DFT results

RhPtCu2Zn4 (space group I4/mmm) / r²SCAN / average volume per atom: 13.1 Å³ per atom
MgHfO2 (space group P6_3/mmc, #194) / r²SCAN / average volume per atom: 10.6 Å³ per atom
SrCeScO4 (space group Cmc21) / r2SCAN+U / average volume per atom: 14.6 Å³ per atom
La4B7C9 (space group Pmm2, #25) / GGA-PBE / average volume per atom: 11.5 Å³ per atom
LuNbN2 (space group P6_3/mmc, #194) / r²SCAN / average volume per atom: 11.7 Å³ per atom
LiCaP (space group P63/mmc) / r2SCANh / average volume per atom: 19.2 Å³ per atom
Pd2PbSn3 (space group Fmm2, #42) / GGA-PBEsol / average volume per atom: 21.2 Å³ per atom
K2B11C (space group I4mm, #107) / r²SCAN / average volume per atom: 10.3 Å³ per atom
Mn3Si (space group Fm-3m, #225) / GGA-PBE / average volume per atom: 11.2 Å³ per atom; vs measured: volume = 11.67 Å³/atom (diffraction)
V3O5 (space group Cm) / r2SCAN+U / average volume per atom: 11.2 Å³ per atom; vs measured: V3O5 (C2/c): volume = 10.17 Å³/atom (diffraction)
CeCo4B (space group P6/mmm, #191) / GGA-PBE / average volume per atom: 12.4 Å³ per atom; vs measured: volume = 12.53 Å³/atom (diffraction)
Al3MoO6 (space group R-3, #148) / r2SCAN+U / average volume per atom: 9.3 Å³ per atom